First-principles data

CdTi₄P₄S (space group #139), under 16 GPa by DFT-PBEsol => lattice parameter a 8.176 angstrom, unit-cell edge length c 4.817 angstrom, mass per unit volume 4.743 g/cc, mean distance to the closest neighbouring atom 2.341 angstrom, shortest bond length from S to its first coordination sphere 2.408 angstrom, longest S bond length in the first coordination shell 2.449 angstrom
HfTi₂TaSi₈ (space group #6) by DFT-r2SCAN => lattice parameter a 7.135 angstrom, b-axis lattice constant 3.596 angstrom, unit-cell edge length c 7.175 angstrom, mass per unit volume 6.330 g/cc, mean distance to the closest neighbouring atom 2.510 angstrom, β angle of the conventional unit cell 104.4 °
TiVGe4 (space group F222), +2% uniaxial strain along [010] by DFT-r2SCAN => lattice parameter a 4.917 angstrom, b-axis lattice constant 8.677 angstrom, unit-cell edge length c 8.635 angstrom, mass per unit volume 7.018 g/cc, mean distance to the closest neighbouring atom 2.584 angstrom, shortest bond length from V to its first coordination sphere 2.592 angstrom
NbW₂MoS₈ (space group #44) by PBE+D3(BJ) => lattice parameter a 3.191 angstrom, b-axis lattice constant 23.90 angstrom, unit-cell edge length c 5.529 angstrom, mass per unit volume 6.401 g/cc, mean distance to the closest neighbouring atom 2.412 angstrom, shortest bond length from W to its first coordination sphere 2.414 angstrom
ZrPtSi₂ (space group #26), +2% [010] uniaxial strain by DFT-PBEsol => lattice parameter a 3.018 angstrom, b-axis lattice constant 7.058 angstrom, unit-cell edge length c 6.099 angstrom, mass per unit volume 8.756 g/cc, mean distance to the closest neighbouring atom 2.553 angstrom, shortest bond length from Si to its first coordination sphere 2.451 angstrom
AuCuAs (space group #129) by DFT-PBEsol => lattice parameter a 4.081 angstrom, unit-cell edge length c 5.954 angstrom, mass per unit volume 11.23 g/cc, mean distance to the closest neighbouring atom 2.466 angstrom
NiAuSn8 (space group C222), +1.2% biaxial strain in the (100) plane by DFT-PBEsol => lattice parameter a 6.352 angstrom, b-axis lattice constant 11.56 angstrom, unit-cell edge length c 6.505 angstrom, mass per unit volume 8.377 g/cc, mean distance to the closest neighbouring atom 2.723 angstrom, shortest bond length from Ni to its first coordination sphere 2.696 angstrom
ordered Ba₀.₅Sr₀.₅TiO₃ (space group #123), -1.5% [001] uniaxial strain by DFT-PBE => lattice parameter a 4.004 angstrom, unit-cell edge length c 7.853 angstrom, mass per unit volume 5.497 g/cc, mean distance to the closest neighbouring atom 2.137 angstrom, shortest bond length from Sr to its first coordination sphere 2.757 angstrom, longest Sr bond length in the first coordination shell 2.831 angstrom
Ca₂LaTaN₄ (space group #119), under 6 GPa by DFT-PBEsol => lattice parameter a 4.655 angstrom, unit-cell edge length c 10.01 angstrom, mass per unit volume 6.985 g/cc, mean distance to the closest neighbouring atom 2.227 angstrom, average distance from the Ca site to its 4 nearest neighbors 2.352 angstrom
HfSTe (space group #156) by rVV10 => lattice parameter a 3.820 angstrom, unit-cell edge length c 25.48 angstrom, mass per unit volume 6.975 g/cc, mean distance to the closest neighbouring atom 2.715 angstrom
SnS (space group #62), (100) in-plane biaxial strain of -3% by DFT-PBEsol => lattice parameter a 11.35 angstrom, b-axis lattice constant 3.867 angstrom, unit-cell edge length c 4.100 angstrom, mass per unit volume 5.564 g/cc, mean distance to the closest neighbouring atom 2.629 angstrom, shortest bond length from S to its first coordination sphere 2.629 angstrom [measured: SnS (Pnma): a = 11.188, b = 3.977, c = 4.318 Å (295 K, powder XRD, on the paper's own axes); unstrained SnS (orthorhombic, Pnma): density = 5.22 g/cm³ (298 K)]
Li₃AgC₂O₆ (space group #12), under 12 GPa by DFT-PBE => lattice parameter a 8.417 angstrom, b-axis lattice constant 5.125 angstrom, unit-cell edge length c 5.539 angstrom, mass per unit volume 3.827 g/cc, mean distance to the closest neighbouring atom 1.555 angstrom